Simulation summary

Task: estimate the BEEF-vdW, on RPBE's structures result for the TiTa3B4(001) surface [Pmm2, No. 25].
Answer: adsorption energy of O by BEEF-vdW -2.32 eV

Task: estimate the r2SCAN+rVV10 result for strontianite (SrCO3) [Pnma, No. 62].
Answer: depth of the self-trapped hole's level 1.80 eV and hole self-trapping energy 0.74 eV

Task: estimate the r2SCAN result for Sc5TeSe5 [C2/m, No. 12].
Answer: magnetic moment 0.00 μB per atom

Q: What does r2SCAN+rVV10 give for Ni4Cu5 [P-3m1, No. 164]?
A: The density is 9.38 g/cm³, the energy above competing phases is 14 meV/atom, the cohesive energy is 4.46 eV/atom and the states at Fermi level is 0.67 per eV per atom.

Task: estimate the r2SCAN+rVV10 result for MgAlON [R3m, No. 160].
Answer: density 3.06 g/cm³, energy above competing phases 122 meV/atom and cohesive energy 5.54 eV/atom

Task: estimate the r2SCAN result for LiSnTe2 [R-3m].
Answer: formation energy -0.56 eV per atom

Q: What does HSE06, as a correction to r2SCAN give for the In6TeO12(0001) surface [R-3, No. 148]?
A: The ionisation energy by HSE06 is 8.09 eV and the electron affinity by HSE06 is 5.22 eV.

Task: estimate the r2SCAN+rVV10 result for alpha-Mg2SiO4 (spin-paired calculation).
Answer: volume 10.2 Å³ per atom
Experimentally, Mg2SiO4 (Pnma) has a volume of 10.33 Å³/atom (298 K, diffraction).

Task: estimate the r2SCAN result for sulvanite-type Cu3VSe4.
Answer: calculated least direct gap 1.35 eV

Task: estimate the HSE06 result for BaFe2O4 [Cmc21].
Answer: magnetic moment 0.00 μB per atom

Task: estimate the r2SCAN result for Tl2ThTe3 [C2/m, No. 12].
Answer: volume 38.0 Å³ per atom

Task: estimate the r2SCAN+rVV10 result for RhTe7Se32 [P1].
Answer: formation energy 0.08 eV per atom

Q: What does r2SCAN give for the W2Tc3Al(103) surface [P4/mmm, No. 123]?
A: The surface energy is 3.04 J/m².

Q: What does r2SCAN+rVV10 give for Ta3Te4 [P6_3/m, No. 176]?
A: The surface energy of the lowest termination of the easiest face is 0.24 J/m² and the work function of the lowest termination of the easiest face is 4.56 eV.

Q: What does r2SCAN+rVV10 give for Na4CoO3 [Cc, No. 9]?
A: The density is 2.90 g/cm³, the energy above competing phases is 7 meV/atom and the cohesive energy is 3.66 eV/atom.

Task: estimate the the study of adsorption in HSE06 (starting from r2SCAN's structures) result for the (100) surface of Ba2Ta2O7 [Cmcm].
Answer: adsorption energy of OH by HSE06 1.08 eV